Computed values

rhombohedral MoCo3GeSi3 (R3), at 6 GPa by PET-OMat-S (machine-learned potential) → volume 12 Å³/atom
trigonal Pb2Si4C3Ge3 (P3m1), at 1.5 GPa by optB88-vdW → volume 18 Å³/atom
awaruite (Ni3Fe) by MEAM (force field) → volume 11 Å³/atom; vs measured: volume 11.14 Å³/atom (diffraction)
trigonal InGaP2 (P3m1) by GGA-PBEsol → volume 23 Å³/atom
SrFeO2 (P4/mmm) by GGA-PBEsol → volume 13 Å³/atom; vs measured: volume 13.84 Å³/atom (diffraction)
rhombohedral Gd2SmFe6Ni3 (R-3m) by PBE+U → volume 15 Å³/atom
tetragonal Mn2CoCuSb2 (P-4m2), -1.5% biaxial strain in the (100) plane by MACE-MPA-0 (machine-learned potential) → volume 17 Å³/atom
tetragonal CsRbCu2Hf2N4 (I-42m), +1% biaxial strain in the (001) plane by optB88-vdW → volume 19 Å³/atom
orthorhombic CdHgSSe (Pmm2) by GGA-PBEsol → volume 27 Å³/atom
rhombohedral Cd5SeTe4 (R3m), +0.8% biaxial strain in the (0001) plane by bond-order (force field) → volume 33 Å³/atom
trigonal In3NPAs (P3m1) by r²SCAN → volume 23 Å³/atom
CdInAlO4 (R3m), +1.6% biaxial strain in the (11-20) plane by MACE-MPA-0+D3(BJ) (machine-learned potential) → volume 13 Å³/atom
orthorhombic Pb2HfTiO6 (Pmm2) by PBE+U → volume 14 Å³/atom
tetragonal IrAl2 (P4/mmm), +1% uniaxial strain along [110] by GGA-PBEsol → volume 17 Å³/atom
InSnTe2 (P4/mmm), +0.5% biaxial strain in the (001) plane by r²SCAN → volume 32 Å³/atom
rock salt GeC (Fm-3m) by rSCAN → volume 10 Å³/atom
trigonal In2O3 (P-3m1) by GGA-PBE → volume 13 Å³/atom; vs measured: In2O3 (R-3c): volume 12.61 Å³/atom (diffraction)
zincite (ZnO), +2.4% uniaxial strain along [0001] by r²SCAN → volume 12 Å³/atom; vs measured: unstrained ZnO (P63mc): volume 11.90 Å³/atom (298 K, diffraction)
rhombohedral GeSi2N4 (R3m), +2.4% uniaxial strain along [1-100] by GFN1-xTB (tight binding) → volume 10 Å³/atom
trigonal TiSnS4 (P-3m1), at 2 GPa by PBE+D3(BJ) → volume 19 Å³/atom
wurtzite SnC by rVV10 → volume 17 Å³/atom
cubic KHgCl3 (Pm-3m), at 2 GPa by r²SCAN → volume 28 Å³/atom
SrAl2PbO6 (P4/mmm), at 1.5 GPa by PET-OMAD-S (machine-learned potential) → volume 11 Å³/atom
tetragonal AuInAs2 (P4/mmm) by SevenNet-l3i5 (machine-learned potential) → volume 21 Å³/atom